Within GGA-PBEsol, α-BaZrP2O8 (space group C2/m) is found to have a lowest optical phonon at the zone centre (negative if imaginary) of 23.04 cm⁻¹, a mean electronic relative permittivity of 3.110 and a long-wavelength refractive index (mean over directions) of 1.764.

tetragonal CeIrSi<sub>3</sub> (space group I4mm) was studied in HSE12s (remark: doubtful), where its volume equals 17.6 Å³ per atom.

Within GGA-PBEsol, tetragonal NbCoGa<sub>2</sub> (space group P4/mmm) is found to have a longitudinal speed of sound in a polycrystal of 5.625 km/s, a transverse speed of sound in a polycrystal of 2.944 km/s and an elastic Debye temperature of 409.9 K.

Within r²SCAN, monoclinic PbNbP<sub>2</sub>O<sub>8</sub> (space group C2/m) (in the BaNbP<sub>2</sub>O<sub>8</sub> lattice) (remark: without LO-TO splitting) is found to have a highest zone-center phonon frequency of 1150 cm⁻¹.

Within GGA-PBEsol, tetragonal Sr<sub>3</sub>Sc<sub>2</sub>O<sub>6</sub> (space group I4/mmm) is found to have a mean electron effective mass of 1.31 electron masses.

Within AM05, hexagonal TiAlSi (space group P-62m) (remark: doubtful: it includes the strain energy of another functional's geometry) is found to have a formation energy of -0.49 eV per atom.

In the lab, GaP0.5As0.5 (alloy, F-43m) shows a band gap of 2.05 eV. Within r²SCAN+D3(BJ), CuAu-ordered Ga2PAs (space group P-4m2) is found to have a theoretical band gap of 1.57 eV.

As measured, InSeI (I41/a) has a volume of 36.45 Å³/atom (diffraction). Within BEEF-vdW, monoclinic InSeI (space group C2/m) is found to have a volume of 41.0 Å³ per atom.